- trigonal VNb2N3 (P-3m1), in the TiNb2N3 lattice: PBE electronic density of states near the Fermi level (within about 0.4 eV) 0.693 states/eV per atom, spin polarization P close to the Fermi level 17.68 %, maximum local spin moment 0.574 μB
- Mo2CoS4 (C2/m), +0.5% biaxial strain in the (001) plane: PBEsol electronic density of states near the Fermi level (within about 0.2 eV) 0.515 states/eV per atom, E_strained − E_unstrained 0.520 meV/atom, mean in-plane stress σ_∥ (positive = tensile) 1.211 GPa
- NbPtS4 (P2/m): PBE+D3(BJ) electronic density of states near the Fermi level (within about 0.2 eV) 0.599 states/eV per atom
- orthorhombic KLaTi2O6 (Amm2), uniaxial strain ∥ [100]: +1%: PBEsol (remark: doubtful) CBM effective mass 0.61 m_e
- trigonal CdZn2S2Se (P3m1), (0001) in-plane biaxial strain of +1.2%: HSE06@PBE computed minimum direct band gap 1.665 eV
- YScGa4N6 (Cm), +2.4% biaxial strain in the (001) plane, other dimensions held: rev-vdW-DF2 CBM effective mass 0.39 m_e
- Cs2AgCrCl6 (P-3m1): PET-OMat-S (machine-learned potential) frequency of the lowest Γ-point optical mode (negative values denote imaginary frequencies) 36.71 1/cm
- cubic CsHgBr3 (Pm-3m): PBE average volume per atom 36.6 Å^3/atom; vs expt.: volume 38.42 Å³/atom (diffraction)
- Cs2SiSe3 (C2/m), +3.6% shear strain between [001] and [010]: SevenNet-l3i5 (machine-learned potential) E_strained − E_unstrained 0.173 meV/atom, τ_shear 0.037 GPa
- wurtzite SiC, (0001) in-plane biaxial strain of -0.75%: rSCAN (remark: without LO-TO splitting) top zone-centre optical mode 856 1/cm; vs expt.: unstrained SiC (3C (zinc blende), F-43m): highest zone-centre phonon 797.5 cm⁻¹ (292 K, FTIR reflectance)
- EuMgGe (Pnma): PBE+U computed band gap on the k-point mesh, which may exceed the true gap (0 if below 0.1 eV) 0.00 eV
- cubic perovskite SrTiO3: rSCAN computed minimum direct band gap 2.649 eV; vs expt.: smallest direct gap 3.75 eV (cubic perovskite)